When ilmenite-type zinc metagermanate (R-3, #148) is calculated with rigid-ion Morse (force field), the volume is 10 Å³ per atom.
When gallium sesquisulfide (Ga2S3) (R-3c, #167) is calculated with GGA-PBE, the volume is 19 Å³ per atom. When Ga2S3 (Cc) is measured, the volume is 21.34 Å³/atom (294 K, diffraction).
When AgSe3 (Im-3m, #229) is calculated with MACE-MPA-0 (machine-learned potential), the volume is 22 Å³ per atom.
When copper silver sulfide (AgCuS) (Cmcm, #63) is calculated with DFT-LDA, the volume is 17 Å³ per atom. When it is measured, the volume is 18.00 Å³/atom (diffraction).
We ran GGA-PBE on metallic rhodium (Rh) (Fm-3m, #225) and found that its volume is 14 Å³ per atom. When it is measured, the volume is 13.75 Å³/atom (diffraction).
When Co2FeNi5 (Pm, #6) is calculated with EAM (force field), the volume is 11 Å³ per atom.
When hexagonal indium zinc sulfide (P63mc, #186) is calculated with r²SCAN+D3(BJ), the volume is 23 Å³ per atom. Experiment gives it a volume of 22.63 Å³/atom (diffraction).
When PTe2TiZr (R3m, #160) is calculated with PBE+D3(BJ), the volume is 22 Å³ per atom.
When InGa3N4 (Cm) is calculated with GGA-PBEsol, the volume is 12 Å³ per atom.
When Sb2Se2Te (R3m) is calculated with PET-MAD-S 1.6+D3(BJ) (machine-learned potential), the volume is 29 Å³ per atom. In experiments on it, the volume is 28.79 Å³/atom (diffraction).
When MgPb (Pmma) is calculated with GGA-PBEsol, the volume is 25 Å³ per atom.
When ordered Cs0.25K0.75Cl (Im-3m, #229) is calculated with GGA-PBE, the volume is 31 Å³ per atom.
We ran GGA-PBEsol on LiNaO6Ta2 (R32, #155) and found that its volume is 11 Å³ per atom.
When Br5ClCsPdRb (Imm2, #44) is calculated with GGA-PBEsol, the volume is 31 Å³ per atom.
We ran PBE+D3(BJ) on HfS8Sn3 (C2/m, #12) and found that its volume is 22 Å³ per atom.
When LaNi2Si2 (Fmmm, #69) is calculated with GGA-PBEsol, the volume is 16 Å³ per atom.